r²SCAN run on N5TaTi4 in No. 12, no spin finished: formation energy = -1.77 eV per atom
r²SCAN run on SiTc2W in No. 225 finished: formation energy = -0.32 eV per atom
r²SCAN run on AgBa2P in No. 166, neutral silver monovacancy finished: change of the net moment by a vacancy = 1 μB
an estimate of Ce³⁺'s light (PBEsol ΔSCF and a learned potential's force constants, scaled to measurement) run on Al2Li4N4Sr in No. 14 finished: estimated energy of Ce³⁺'s 5d-4f emission = 1.67 eV